Calculated properties

compound, space group, system, functional, remark, result, measured
orthorhombic Ga₄O₄TeSe, Cmmm, -, SevenNet-l3i5 (machine-learned potential), without LO-TO splitting, highest Γ-point phonon frequency 539 cm^-1, -
tantalum sulfide (TaS₂), -, two-dimensional crystal, DFT-r2SCAN, without LO-TO splitting, highest Γ-point phonon frequency 372 cm^-1, -
cubic zirconium nitride (ZrN), Fm3̄m, on the lattice of NbN, PET-OMat-S (machine-learned potential), -, bulk modulus B 369 GPa, unstrained ZrN (Fm-3m): bulk modulus 248 GPa
monoclinic Ta₂Nb₄AsP₅, Cm, -, DFT-r2SCAN, -, heat of formation -1.01 eV/atom, -
orthorhombic TiMo₃ intermetallic, Cmmm, -, EAM (force field), -, V/N 16.0 Å³ per atom, -
MoOS, F-43m, +3.6% shear strain between [001] and [110], DFT (LDA), -, largest on-site spin moment 1.614 μB, -
monoclinic tantalum niobium oxide (TaNbO₅), Pm, -, SevenNet-0+D3(BJ) (machine-learned potential), -, V/N 14.1 Å³ per atom, -
tetragonal calcium titanium oxide (CaTiO₃), P4mm, -, DFT-PBE, -, V/N 12.7 Å³ per atom, "CaTiO3 (Pnma): volume 11.18 Å³/atom (298 K, diffraction)"
Ca2BiTaO6, Pmm2, -, DFT (LDA), -, average electron effective mass 2.51 m0, -
tetragonal zirconium tin oxide (Zr₃SnO₈), I4̄2m, -, CHGNet 0.3.0 (machine-learned potential), -, V/N 11.8 Å³ per atom, -
orthorhombic gold tin antimonide (AuSn₈Sb), C222, at 4 GPa, MACE-MPA-0 (machine-learned potential), -, V/N 26.1 Å³ per atom, -
trigonal hafnium zirconium selenide (Hf₃Zr₂Se₁₀), P3̄m1, +1% biaxial strain in the (0001) plane, MACE-MPA-0+D3(BJ) (machine-learned potential), without LO-TO splitting, highest Γ-point phonon frequency 226 cm^-1, -